First-principles data

Calculations on an antimony substitutional on arsenic (Sb_{As}) in Rh6SrGeAs3 in #187 (1 in 9) with r2SCAN yield a unit-cell parameter a of 7.266 angstrom, a lattice constant c of 3.851 angstrom, a ⟨d⟩ from the doped site to its 6 NNs of 2.623 angstrom and a ΔV_atom/V_atom of 1.382 %.
Calculations on a sodium substitutional on calcium (Na_{Ca}) in Sc2CaO4 in #63 (1 in 6) with r2SCAN yield a unit-cell parameter a of 3.113 angstrom, a lattice constant b of 10.32 angstrom, a lattice constant c of 10.31 angstrom, a ⟨d⟩ from the doped site to its 6 NNs of 2.453 angstrom and a ΔV_atom/V_atom of -0.070 %.
Calculations on a manganese substitutional on nickel (Mn_{Ni}) in gamma-Ni2SiO4 (1 in 8) with HSE06 yield a unit-cell parameter a of 8.085 angstrom, a ⟨d⟩ from the doped site to its 6 NNs of 2.130 angstrom and a ΔV_atom/V_atom of 1.433 %.
With r2SCAN, we obtain for Co substituting for Si in Zr2Si in I4/mcm (1 in 8) a unit-cell parameter a of 6.587 angstrom, a lattice constant c of 5.332 angstrom, a ⟨d⟩ from the doped site to its 10 NNs of 2.756 angstrom and a ΔV_atom/V_atom of -0.620 %.
Calculations on Ba3PAs in Cmmm with r2SCAN yield a unit-cell parameter a of 10.77 angstrom, a lattice constant b of 15.87 angstrom and a lattice constant c of 4.567 angstrom.
Calculations on HfMoSi in P31m with r2SCAN yield a unit-cell parameter a of 7.028 angstrom and a lattice constant c of 3.454 angstrom.
Calculations on Na substituting for Ag in Ba2AgO3 in Immm (1 in 5) with r2SCAN yield a unit-cell parameter a of 3.745 angstrom, a lattice constant b of 4.275 angstrom, a lattice constant c of 13.62 angstrom, a ⟨d⟩ from the doped site to its 4 NNs of 2.269 angstrom and a ΔV_atom/V_atom of -0.020 %.
Calculations on Mo2TaTi in #123 with r2SCAN yield a unit-cell parameter a of 4.514 angstrom and a lattice constant c of 3.180 angstrom.
Calculations on L21 InCu2Sm with PBEsol (remark: not the ground state) yield a unit-cell parameter a of 6.654 angstrom, a mass per unit volume of 8.844 g/cm³, a mean distance to the closest neighbouring atom of 2.881 angstrom and a smallest interatomic separation of 2.881 angstrom. As measured, it has a = 6.732 Å (diffraction).
Calculations on a lead substitutional on tantalum (Pb_{Ta}) in L12 Rh3Ta (1 in 8) with r2SCAN yield a unit-cell parameter a of 3.879 angstrom, a ⟨d⟩ from the doped site to its 12 NNs of 2.806 angstrom and a ΔV_atom/V_atom of 1.182 %.
Calculations on TlRbO in #12 with HSE06 yield a unit-cell parameter a of 13.65 angstrom, a lattice constant b of 3.706 angstrom, a lattice constant c of 6.480 angstrom, a mass per unit volume of 6.467 g/cm³, a mean distance to the closest neighbouring atom of 2.486 angstrom and a β (conventional cell) of 106.7 degrees. Measurements on it find a = 13.42, b = 3.676, c = 6.366 Å (on the paper's own axes).
With HSE06, we obtain for Al2CO in #122 a unit-cell parameter a of 4.406 angstrom, a lattice constant c of 9.176 angstrom, a mass per unit volume of 3.057 g/cm³, a mean distance to the closest neighbouring atom of 1.922 angstrom and a smallest interatomic separation of 1.909 angstrom. As measured, Al2CO (wurtzite, P63mc) has a density of 3.09 g/cm³ (X-ray density).
Calculations on a lead substitutional on antimony (Pb_{Sb}) (site 2 of 2) in CaSb in #160 (1 in 16) with r2SCAN yield a unit-cell parameter a of 4.886 angstrom, a lattice constant c of 19.27 angstrom, a ⟨d⟩ from the doped site to its 7 NNs of 3.189 angstrom and a ΔV_atom/V_atom of 0.311 %.
With r2SCAN, we obtain for a palladium substitutional on niobium (Pd_{Nb}) in WC-type NbN (1 in 18) a unit-cell parameter a of 2.961 angstrom, a lattice constant c of 2.867 angstrom, a ⟨d⟩ from the doped site to its 6 NNs of 2.388 angstrom and a ΔV_atom/V_atom of 0.222 %.
With r2SCAN, we obtain for a tantalum substitutional on hafnium (Ta_{Hf}) in Ga6PtHf in #166 (25% Ta) a unit-cell parameter a of 8.534 angstrom, a lattice constant c of 7.005 angstrom, a ⟨d⟩ from the doped site to its 6 NNs of 2.657 angstrom and a ΔV_atom/V_atom of 0.574 %.
With r2SCAN, we obtain for P substituting for Se (site 2 of 6) in Mg3CdZn2Se6 in Cm (1 in 18) a unit-cell parameter a of 15.38 angstrom, a lattice constant b of 4.130 angstrom, a lattice constant c of 9.957 angstrom, a ⟨d⟩ from the doped site to its 4 NNs of 2.495 angstrom and a ΔV_atom/V_atom of -0.311 %.
With r2SCAN, we obtain for Mo2IrCo in P4/mmm a unit-cell parameter a of 2.700 angstrom, a lattice constant c of 7.550 angstrom, a mass per unit volume of 13.37 g/cm³, a mean distance to the closest neighbouring atom of 2.638 angstrom and a smallest interatomic separation of 2.617 angstrom.
Calculations on NiNb2S4Te2 in C2/m with r2SCAN+D3(BJ) yield a unit-cell parameter a of 12.77 angstrom, a lattice constant b of 3.353 angstrom, a lattice constant c of 9.919 angstrom, a mass per unit volume of 5.464 g/cm³, a mean distance to the closest neighbouring atom of 2.386 angstrom and an average distance from Te to its 3 nearest neighbors of 2.712 angstrom.
Calculations on Ag7MgBa2 in #115 with r2SCAN yield a unit-cell parameter a of 4.579 angstrom and a lattice constant c of 11.98 angstrom.
With PBEsol, we obtain for an yttrium substitutional on scandium (Y_{Sc}) in AlZnCuSc in #216 (1 in 8) a unit-cell parameter a of 6.248 angstrom, a ⟨d⟩ from the doped site to its 8 NNs of 2.790 angstrom and a ΔV_atom/V_atom of 1.566 %.
Calculations on V2MnSi6 in C222 with PBEsol yield a unit-cell parameter a of 4.438 angstrom, a lattice constant b of 7.766 angstrom, a lattice constant c of 6.334 angstrom, a mass per unit volume of 4.949 g/cm³, a mean distance to the closest neighbouring atom of 2.459 angstrom and an average distance from Si to its 10 nearest neighbors of 2.534 angstrom.
Calculations on Sr2Ni4Ga3Sn in C222 with r2SCAN yield a unit-cell parameter a of 6.077 angstrom, a lattice constant b of 6.114 angstrom and a lattice constant c of 9.872 angstrom.
With r2SCAN, we obtain for a magnesium substitutional on niobium (Mg_{Nb}) in L21 AlRu2Nb (1 in 8) a unit-cell parameter a of 6.145 angstrom, a ⟨d⟩ from the doped site to its 8 NNs of 2.689 angstrom and a ΔV_atom/V_atom of -0.436 %.
Calculations on Br substituting for S (site 2 of 2) in Y4CSeS2 in P2/m (1 in 8) with r2SCAN yield a unit-cell parameter a of 6.731 angstrom, a lattice constant b of 3.840 angstrom, a lattice constant c of 6.905 angstrom, a ⟨d⟩ from the doped site to its 6 NNs of 3.103 angstrom and a ΔV_atom/V_atom of 1.209 %.